HSE06 hybrid DFT gives trigonal Hf1 Te6 V1 W1 in P3m1 a largest spin moment on one atom of 1.708 μB.
MS1 predicts that rhombohedral Co1 Rh1 Sn1 Ti1 in R3m has a magnetic moment of 0.00 μB per atom.
DFT (PBEsol) predicts that monoclinic Co4 Nb1 Si4 V3 in Pm has a volume of 12.0 Å³ per atom.
rMS-RPBEl predicts that monoclinic As2 S1 Se2 in C2/m has a reflectance at 589 nm of 45.59 %, a refractive index at 589 nm of 4.489, an extinction coefficient at 589 nm of 1.695, a refractive index at 193 nm of 1.212 and an extinction coefficient at 193 nm of 2.094. When As2 S1 Se2 (amorphous) is measured, the refractive index is 2.7 (at 1550 nm).
BLYP predicts that orthorhombic Cd2 Ni3 Pt3 in Pmmm (non-spin-polarized) (remark: doubtful: it includes the strain energy of another functional's geometry) has an energy relative to the ferromagnetic start of 28.39 meV per Ni atom.
r2SCAN meta-GGA gives monoclinic C5 Si3 Ta1 Zr1 in Cm a volume of 12.2 Å³ per atom.
MACE-MPA-0 (machine-learned potential) predicts that Nb8Ta in I4/mmm has a lowest optical phonon at the zone centre (negative if imaginary) of 88.40 cm⁻¹.
HSE06+D3 predicts that monoclinic C10 F8 in P21/c has a lattice constant a of 9.192 Å, a lattice constant b of 6.156 Å, a lattice constant c of 8.877 Å, a density of 2.020 g/cm³, a mean distance to the nearest neighbour of 1.341 Å and a β of the conventional cell of 117.0 °.
DFT-LDA gives tetragonal F1 Ni1 O3 Pb2 in P4/nmm (remark: doubtful: it includes the strain energy of another functional's geometry) a formation energy of -1.47 eV per atom.
PET-OMat-S (machine-learned potential) predicts that orthorhombic Ni1 Pd1 Sn1 Y2 in Imm2 has a volume of 21.2 Å³ per atom.
HISS predicts that tetragonal As2 Ni1 Sr1 Ta1 in I-4m2 has a computed band gap of 0.00 eV.
MACE-MPA-0 (machine-learned potential) predicts that tetragonal Al3 Mo2 in I4/mmm has an elastic constant C44 of 71.86 GPa and a Poisson's ratio (Hill average) of 0.359.
r2SCAN+rVV10 predicts that cubic Cr2 Ir1 in Fd-3m has a volume of 12.1 Å³ per atom.
DFT-LDA gives orthorhombic Mo6 Nb1 Ta5 in Immm (under biaxial strain of -3% in the (100) plane) a density of states within about 0.4 eV of the Fermi level of 0.675 states/eV per atom.
SevenNet-0 (machine-learned potential) gives trigonal Al2 Cu3 Nb1 Rh2 in P3m1 (remark: without LO-TO splitting) a highest zone-center phonon of 360 cm⁻¹.
GAM predicts that trigonal Al2 As3 In4 P3 in P3m1 has a volume of 26.2 Å³ per atom.
PBEsol+DMFT predicts that cubic Ge1 Ru3 in Fm-3m has a largest lasting moment of a d shell in the paramagnet of 0.724 μB, a largest instantaneous moment of a d shell of 1.683 μB and a mass enhancement of the quasiparticles of 1.565.
MACE-MPA-0 (machine-learned potential) predicts that tetragonal ordered HgS0.8Te0.2 in I-4 has a bulk modulus of 41 GPa.
HSE06+D3(BJ) predicts that orthorhombic C2H4S2 in Pna21 has a computed smallest direct gap of 3.249 eV.
r2SCAN meta-GGA predicts that monoclinic Co1 Si2 Sn2 in C2/m has a formation energy of 0.20 eV per atom.
HSE06+D3 gives orthorhombic Br in Cmce a volume of 35.8 Å³ per atom. Measurements on Br (Cmce) find a volume of 32.25 Å³/atom (80 K, diffraction).
LDA (VWN) gives rhombohedral Cl1 H1 S1 Ti1 in R3m (+1.6% (0001) biaxial strain, out-of-plane dimension fixed) a computed band gap of 1.13 eV.
DFT (PBEsol) gives MnAlSn in P4/nmm (spins up-up-down-down) a mean distance to the nearest neighbour of 2.619 Å.
r2SCAN+D3(BJ) predicts that trigonal ordered MoS0.5Se0.5Te in P3m1 has a computed band gap of 0.36 eV.
r2SCAN50 predicts that monoclinic ordered In0.6Al0.4P0.2Sb0.8 in C2 (under biaxial strain of -3% in the (001) plane) has a computed band gap of 3.13 eV.
SCAN gives NiCO3 in R-3c (-1% uniaxial strain along [1-100]) (remark: not the ground state) a largest spin moment on one atom of 1.715 μB. In experiments on NiCO3 (R-3c), the ordered moment is 1.9 μB (for Ni, at 4.5 K, by neutron diffraction, on a powder).
HSE06 hybrid DFT predicts that trigonal Ag4 In3 Sn3 in P3m1 has a density of states within about 0.2 eV of the Fermi level of 0.263 states/eV per atom.
vdW-DF-cx gives TiNbC in P3m1 (P3m1 order with 50% unlike pairs) a density of states within about 0.4 eV of the Fermi level of 0.805 states/eV per atom.
TASK gives triclinic ordered Rb0.5K0.5AgCl3 in P-1 a reflectance at 589 nm of 5.901 %, a refractive index at 589 nm of 1.362, an extinction coefficient at 589 nm of 0.459, a refractive index at 193 nm of 1.668 and an extinction coefficient at 193 nm of 0.047.
r2SCAN meta-GGA predicts that rhombohedral F6 Li2 Mo1 Na1 in R-3 has a lattice constant a of 5.242 Å, a lattice constant c of 14.93 Å, a density of 3.460 g/cm³ and a mean distance to the nearest neighbour of 1.941 Å.
r2SCAN meta-GGA predicts that TiWCoCu in Pm has a mean distance from the Co site to its first shell of neighbours of 2.676 Å.
DFT (PBEsol) predicts that tetragonal ordered HgSe0.5Te0.5 in I-42m has a formation energy of -0.17 eV per atom.